Computed values

Task: estimate the r²SCAN result for the Fe(V)^{0} defect in V2FePt6 [P-62m] (27-atom cell, chemical potentials of the pure elements) (remark: not the ground state; doubtful: it includes the strain energy of another functional's geometry).
Answer: formation energy 0.6 eV

Task: estimate the r2SCANh result for the O(N) defect (4-fold site) in LiCaMgSiN3 [C2/m] (on 1 of 12 sublattice sites).
Answer: computed widest gap near the Fermi level 2.304 eV, computed gap between filled and empty levels 1.390 eV, net spin moment of the cell 1 μB and largest spin moment on one atom 0.072 μB
As measured, LiCaMgSiN3 (C2/m) has a band gap of 4.6 eV (powder, doped, UV/vis reflectance edge).

Task: estimate the GGA-PBEsol result for the (001) surface of Hf2CoNi6 [C2/m] (11.9 Å film).
Answer: net magnetic moment 0.1 μB per atom

Q: What does r²SCAN give for Na5H4F [C2/m]?
A: The volume is 13 Å³ per atom.

Task: estimate the MACE-MPA-0 (machine-learned potential) result for a neutral Pt-on-Fe antisite in Fe3PtNi4 [R-3m] (32-atom cell, from the pure elements).
Answer: formation energy -0.2 eV

Task: estimate the HSE06+D3 result for a 2D sheet of AsNbO4 [P-1] (1 layer thick).
Answer: computed band gap 4.3 eV

Q: What does GGA-PBEsol give for Lu2BiO2 [I4/mmm]?
A: The elastic constant C33 is 123.3 GPa, the elastic constant C44 is 24.79 GPa, the Poisson's ratio (Hill average) is 0.297, the longitudinal speed of sound in a polycrystal is 3.490 km/s, the transverse speed of sound in a polycrystal is 1.875 km/s and the elastic Debye temperature is 235.3 K.

Task: estimate the r²SCAN result for a (100) slab of HfCrN [P4/nmm] (4.6 Å slab) (remark: doubtful).
Answer: computed band gap 0.0 eV

Task: estimate the PET-OMat-S (machine-learned potential) result for Cl substituting for Se (site 1 of 9) in Hf3Zr2SSe9 [P3m1] (1 in 36) (remark: doubtful: it includes the strain energy of another functional's geometry).
Answer: substitution energy -0.8 eV

Task: estimate the r2SCAN+rVV10 result for the Sb(Zn) defect (site 2 of 2) in willemite (zinc silicate) (on 1 of 12 sublattice sites).
Answer: substitution energy 4.0 eV

Q: What does r²SCAN give for the Va(K)^{0} defect in K2Li2HfSe4 [C2/m] (27-atom cell, chemical potentials of the pure elements)?
A: The formation energy is 3.3 eV.

Task: estimate the HSE result for the Va(Mo)^{0} defect (site 3 of 3) in Nb6Mo5Al [C2/m] (24-atom cell, chemical potentials of the pure elements) (remark: doubtful: it includes the strain energy of another functional's geometry).
Answer: formation energy 3.1 eV

Task: estimate the r2SCAN+rVV10 result for PtNb2S4Se2 [C2/m].
Answer: density of states within about 0.4 eV of the Fermi level 0.157 states/eV per atom

Q: What does PET-OMat-S (machine-learned potential) give for Ti2Ta2Zn [Fmmm] (remark: without LO-TO splitting)?
A: The highest zone-center phonon frequency is 228 cm⁻¹.

Q: What does mBEEF give for a (101) slab of BaMg2Bi2 [I4/mmm] (4.4 Å slab) (remark: doubtful: it includes the strain energy of another functional's geometry)?
A: The surface energy is 0.4 J/m².

Task: estimate the GGA-PBEsol result for Sn substituting for Ga in Pt2NiGa [P4/mmm] (1 in 8).
Answer: lattice constant a 3.872 Å, lattice constant c 3.663 Å, mean distance from the doped site to its 12 nearest neighbours 2.731 Å and change in volume per atom 1.517 %